When a (001) film of MgCuAl2 (about 7 Å thick) is calculated with PBE, the work function φ is 3.90 eV.
When Ga on the Si site (Ga_Si) (site 1 of 4) in NbTiSi₄ (Pmma, no. 51) (6.25% Ga substitution) is calculated with RPBE (remark: doubtful: the average over energy may be far from the value at the Fermi level itself, and can even change the other way), the density of electronic states g(E) within roughly 0.4 eV on either side of the Fermi level is 0.329 states/eV per atom.
We ran MS2 on a (100) slab of PtCoGeSi (P2₁, no. 4) (film 4.8 angstroms in thickness) and found that its computed band gap is 0.00 eV.
We ran PET-OMat-S (machine-learned potential) on neutral H in an interstitial position (Hᵢ) in ordered Zn₂Sn₀.₅Si₀.₅O₄ (I4̄, no. 82) (28-atom simulation cell, with respect to the elemental phases) and found that its E_form is 0.49 eV.
When a neutral missing C atom (V_C) (site 1 of 8) in TiSiC₂ (P3m1, no. 156) (48-atom simulation cell, with respect to the elemental phases) is calculated with LAK (remark: doubtful: it includes the strain energy of another functional's geometry), the E_form is 1.59 eV.
When Sn9Se16Cl2 (C2/m) (middle pair) is calculated with LDA (remark: doubtful: it includes the strain energy of another functional's geometry), the E_int of the pair (< 0 for attraction) is -0.029 eV.
When a (100) slab of PtTiSi₂ (Pmn2₁, no. 31) (film 8.1 angstroms in thickness) is calculated with PBEsol, the average distance from each atom to its closest neighbor is 2.493 Å, the extent of the slab's atomic coordinates along the surface normal is 6.238 Å and the smallest interatomic separation is 2.449 Å.
We ran PBE on a (112̄0) slab of IrRuSi₄ (R3̄m, no. 166) (film 8.0 angstroms in thickness) and found that its average distance from each atom to its closest neighbor is 2.419 Å, its extent of the slab's atomic coordinates along the surface normal is 6.212 Å and its smallest interatomic separation is 2.410 Å.
We ran PBE on a (110) slab of Ni₂CoFeB₂ (Fmm2, no. 42) (film 3.6 angstroms in thickness) and found that its γ_surf is 2.32 J/m^2.
We ran PBE+D3(BJ) on a nanosheet of GeCrTe₃ (R3̄, no. 148) (1 monolayer) and found that its formation energy from the elements is -0.07 eV atom⁻¹.
When Hg₂Na (P6/mmm, no. 191) is calculated with PW91, the density of electronic states g(E) within roughly 0.2 eV on either side of the Fermi level is 0.341 states/eV per atom and the average Fermi velocity is 9.427 10⁵ m/s.
We ran r2SCAN on Ge on the Si site (Ge_Si) (next to 2 Ni, 4 Pt and 5 Si) in NiPtSi₂ (Pm, no. 6) (8.33% Ge substitution) and found that its a is 4.846 Å, its b-axis lattice constant is 3.330 Å, its lattice constant c is 9.780 Å, its doped-site bond distance d_avg, averaged over the 11 nearest neighbours is 2.712 Å and its per-atom volume change ΔV/V0 is 0.952 %.
When a (112̄0) slab of SnSi₅ (P3m1, no. 156) (7.9 Å slab, dangling bonds saturated with H) is calculated with PBEsol, the E_vac − E_CBM is 3.58 eV.
When a (112̄0) slab of ordered In₀.₄Al₀.₆As (R3m, no. 160) (film 4.1 angstroms in thickness) is calculated with PBE, the IP is 5.29 eV.
We ran PBE on a neutral missing O atom (V_O) in hafnium oxide (P4₂/nmc, no. 137) (biaxial ε∥ = +1% on (001), 24 atoms/cell) and found that its computed width of the largest electronic gap close to EF is 2.635 eV and its computed HOMO-LUMO gap is 1.425 eV. In the lab, undoped HfO2 (phase not stated) shows a band gap of 6.0 eV.
When the (100) surface of MoFeP (Pnma) (11.7 Å film) is calculated with PBEsol (remark: doubtful), the average distance from each atom to its closest neighbor is 2.269 Å, the extent of the slab's atomic coordinates along the surface normal is 11.38 Å and the smallest interatomic separation is 2.143 Å.
We ran MACE-MPA-0 (machine-learned potential) on NiCoMn₂ (P4/mmm, no. 123) and found that its formation energy from the elements is -0.05 eV atom⁻¹.
We ran r2SCAN on Li on the Cu site (Li_Cu) (site 3 of 3) in Sn₂CuAu (P3m1, no. 156) (1 in every 9 substituted) (remark: doubtful: it includes the strain energy of another functional's geometry) and found that its ΔE_sub is -0.40 eV.
We ran PBEsol on a (101̄0) slab of Ni₂RuSi₆ (P3̄m1, no. 164) (film 6.7 angstroms in thickness) and found that its average distance from each atom to its closest neighbor is 2.304 Å, its extent of the slab's atomic coordinates along the surface normal is 5.306 Å and its smallest interatomic separation is 2.222 Å.
When BiSbS₂I₂ (Pmc2₁, no. 26) is calculated with PBEsol+D3(BJ), the volume is 27.1 A^3/atom.
We ran HSE06@PBE on a (112̄0) slab of ordered ZnS₀.₅Te₀.₅ (R3m, no. 160) (film 4.0 angstroms in thickness) and found that its E_vac − E_CBM is 2.76 eV.
We ran PBE+D3(BJ) on SbGaSe2Te (C2/m) and found that its a is 18.87 Å, its b-axis lattice constant is 3.919 Å, its lattice constant c is 6.907 Å, its ρ_calc is 6.241 g/cm^3, its average distance from each atom to its closest neighbor is 2.708 Å and its conventional-cell β is 96.36 degrees.
When a sheet of WTe2 (Pmn21) (1 layer) is calculated with rVV10 (remark: doubtful: it includes the strain energy of another functional's geometry), the formation energy from the elements is 0.13 eV atom⁻¹.
When a nanosheet of BiSb₃Te₆ (Pm, no. 6) (1 monolayer) is calculated with HSE06, the computed band gap is 1.13 eV. In experiments on bulk BiSb3Te6 (alloy, R-3m), the band gap is 0.17 eV (FTIR absorption edge).